Q: What does PBE give for Nd3TlN [Pm-3m]?
A: The calculated density is 8.43 g/cm³, the E_compound − E_competing phases is -100 meV/atom and the total density of states (TDOS) at EF is 0.38 per eV per atom.

Q: What does r²SCAN+U give for CrMnF3 [Pm-3m]?
A: The magnetic moment per atom is 0.00 μB per atom.

Q: What does r²SCAN+rVV10 give for AgThLiP2 [P3m1]?
A: The magnetic moment per atom is 0.00 μB per atom.

Task: estimate the r2SCAN result for VCr3S4 [P-1].
Answer: maximum local magnetic moment 3.33 μ_B, saturation magnetisation μ_0M_s 0.00 T, abs(P(EF)) 0.0 % and energetic preference for ferromagnetism over the lowest-lying alternative ordering -148 meV per magnetic atom

Q: What does r²SCAN+U give for NiBaRbO3 [C2/m]?
A: The calculated density is 5.00 g/cm³ and the E_compound − E_competing phases is 33 meV/atom.

Task: estimate the r2SCAN result for MnTaB3 [Cmcm].
Answer: magnetic moment per atom 0.00 μB per atom

Q: What does r2SCAN give for L12 Tl3Y(110) surface?
A: The vacuum work function is 3.80 eV.

Q: What does r2SCAN give for Os2Sr2O7 [Imm2]?
A: The volume per atom is 13.1 Å3/atom.

Q: What does r²SCAN+rVV10 give for Cs2AgBiF11 [P1]?
A: The volume per atom is 18.4 Å3/atom.

Task: estimate the spin-polarised G0W0 from HSE06 (with PBEsol+U's spin-orbit coupling added) result for Mn2La2O2S3 [I-4m2] (start: HSE06).
Answer: G0W0(HSE06) quasiparticle gap including SOC 4.19 eV, energy separation between spin-up and spin-down conduction band minima from one-shot GW on HSE06 with spin-orbit interaction 0.00 eV and HSE06+G0W0+SOC energy of the lowest empty d level relative to the conduction band minimum 0.25 eV

Task: estimate the HSE06 result for Y3NF6 [Fd-3m].
Answer: calculated min. direct gap 4.44 eV

Task: estimate the r2SCAN result for Fe4YSi2 [Pnnm].
Answer: calculated density 6.14 g/cm³, E_compound − E_competing phases 31 meV/atom, E_coh 4.98 eV per atom and total density of states (TDOS) at EF 0.42 per eV per atom

Task: estimate the r2SCAN result for Ta3ReS6 [P6322].
Answer: compression modulus 133 GPa

Task: estimate the r²SCAN+rVV10 result for Ca3Cs3H2Br7 [P4/mmm].
Answer: E_f -1.88 eV per atom

Q: What does r2SCAN give for LiMg3P3O11 [Pnma]?
A: The calculated density is 2.92 g/cm³, the E_compound − E_competing phases is 0 meV/atom and the E_coh is 5.45 eV per atom.

Q: What does r2SCAN give for Cu2MgCaAs2 [P-3m1]?
A: The volume per atom is 18.1 Å3/atom.

Q: What does PBE give for K2CaBi3 [P63/mmc] (no spin)?
A: The volume per atom is 36.4 Å3/atom.

Q: What does PBE give for AlFe [Pm-3m]?
A: The E_f is -0.32 eV per atom.
In experiments on it, the formation enthalpy is -50 kJ/mol (B2).

Task: estimate the PBE result for Ta2BAs [P63/mmc].
Answer: volume per atom 14.8 Å3/atom

Q: What does r2SCAN give for CsBiO3 [R-3]?
A: The magnetic moment per atom is 0.00 μB per atom.

Task: estimate the r²SCAN+rVV10 result for SnSrF4 [P4/nmm].
Answer: modulus of elasticity in shear 18 GPa and Young's modulus 46 GPa

Task: estimate the r²SCAN+U+rVV10 result for Ti2NaCl6 [R3].
Answer: E_f -1.92 eV per atom

Q: What does r2SCAN give for AlGaLi2O4 [C2/m]?
A: The magnetic moment per atom is 0.00 μB per atom.

Q: What does r2SCAN give for YNiSi3 [Cmcm]?
A: The E_f is -0.70 eV per atom.

Q: What does r²SCAN+rVV10 give for TaFeKN3 [Cc]?
A: The magnetic moment per atom is 0.00 μB per atom.

Task: estimate the HSE06 result for TaGdSr2O6 [I4/m].
Answer: calculated energy gap 5.23 eV

Q: What does PBE give for MoK2O4 [C2/m]?
A: The calculated energy gap is 4.27 eV.

Q: What does r2SCAN give for B2 HgMn?
A: The volume per atom is 18.2 Å3/atom.
Experimentally, HgMn (Pm-3m) has a volume of 18.21 Å³/atom (diffraction).

Q: What does PBE0 give for LuPbNaF6 [P-62c]?
A: The magnetic moment per atom is 0.00 μB per atom.

Q: What does GW (G0W0 from r²SCAN) give for tetragonal ZrOS [P4/nmm]?
A: The calculated energy gap is 1.85 eV.

Q: What does r²SCAN+U+rVV10 give for Fe3O4 [Imma]?
A: The E_f is -1.66 eV per atom.
Measurements on Fe3O4 (cubic, Fd-3m) find a formation enthalpy of -1117 kJ/mol (293 K).

Q: What does PBE give for Sb2O3 [P42/m]?
A: The E_compound − E_competing phases is 134 meV/atom.